formula  symmetry  case  method  remark  top zone-centre optical mode [cm-1]  measured
orthorhombic Pb2BiInS5  #36  -  HSE  without LO-TO splitting  349  -
rhombohedral Lu2N  #166  -  PET-OMat-S (machine-learned potential)  without LO-TO splitting  371  -
tetragonal LaScCu2O2Te2  #99  in the YScCu2O2Te2 lattice  r²SCAN  without LO-TO splitting  483  -
tetragonal Li2CdSiSe4  #82  -  GGA-PBEsol  without LO-TO splitting  407  -
monoclinic RuGe2  #12  uniaxially strained by +1% along [100]  GGA-PBEsol  without LO-TO splitting  328  -
monoclinic ordered Sc0.5Al0.25Ga0.25N  #12  -  GGA-PBEsol  without LO-TO splitting  661  -
rhombohedral AlSiTe  #166  shear strain of +4.5% between the [1-100] and [0001] directions  rev-vdW-DF2  without LO-TO splitting  473  -
orthorhombic TaNb2Au6Pb3  #65  in the TaNb2Au6Ga3 lattice  GGA-PBEsol  without LO-TO splitting  239  -
rhombohedral ordered In0.125Ga0.375Al0.5As  #160  -  PET-OMat-S (machine-learned potential)  without LO-TO splitting  364  -
LiCdAlS3  Cm  -  GGA-PBEsol  without LO-TO splitting  470  -
monoclinic HfAg  #11  -  MACE-MPA-0 (machine-learned potential)  without LO-TO splitting  173  -
HgAt  F-43m  -  GGA-PBEsol  without LO-TO splitting  62  -
Lu2C3N6  C2/m  -  r²SCAN  without LO-TO splitting  2145  Lu2C3N6 (R-3c): highest zone-centre phonon = 2080 cm⁻¹ (infrared)
trigonal MgCdZn4Te6  #156  -  r²SCAN  without LO-TO splitting  285  -
monoclinic TaMo5  #10  ε = +2% along [100], all other strain components zero  CHGNet 0.3.0 (machine-learned potential)  without LO-TO splitting  139  -
monoclinic CaBiS2Br  #12  +3% (010) biaxial strain  r²SCAN  without LO-TO splitting  301  -
hexagonal AuGa  #194  in the AuSn lattice  MACE-MPA-0 (machine-learned potential)  without LO-TO splitting  134  -
rhombohedral La2CoSi  #160  -  PET-OMat-S (machine-learned potential)  without LO-TO splitting  337  -
monoclinic ordered Au2Sn0.5Si0.5Bi2  #6  +1.5% (001) biaxial strain  r²SCAN  without LO-TO splitting  304  -
CdBr3  C2  -  HSE12  without LO-TO splitting  195  -
hexagonal BaAu3Ga2  #191  -  BEEF-vdW  without LO-TO splitting  153  -
monoclinic ordered Sn0.375Si0.125Ge0.5  #8  uniaxially strained by +1.5% along [001]  PET-OMat-S (machine-learned potential)  without LO-TO splitting  319  -
trigonal TiGe3C4  #156  -  PET-OMAD-S (machine-learned potential)  without LO-TO splitting  742  -
tetragonal Cu2MgSiTe4  #121  -  GGA-PBEsol  without LO-TO splitting  352  -
trigonal ScGeTe3  #162  -  rVV10  without LO-TO splitting  270  -
CaLi  Pm-3m  -  GGA-PBEsol  without LO-TO splitting  263  -
monoclinic magnesium metastannate (MgSnO3)  #11  -1.5% (001) biaxial strain  HSE06+D3(BJ)  without LO-TO splitting  806  -
tetragonal magnesium hydride  -  pressure: 1.5 GPa  r²SCAN  without LO-TO splitting  1574  -
CdI2-type hafnium diselenide  -  uniaxially strained by +0.8% along [1-100]  rVV10  without LO-TO splitting  205  -
orthorhombic BiSbO3  #33  uniaxially strained by -3% along [100]  GGA-PBEsol  without LO-TO splitting  636  -
TiSi2-type titanium digermanide  -  -  r²SCAN  without LO-TO splitting  314  -
trigonal CaAu2AgZn2  #164  -  GGA-PBEsol  without LO-TO splitting  199  -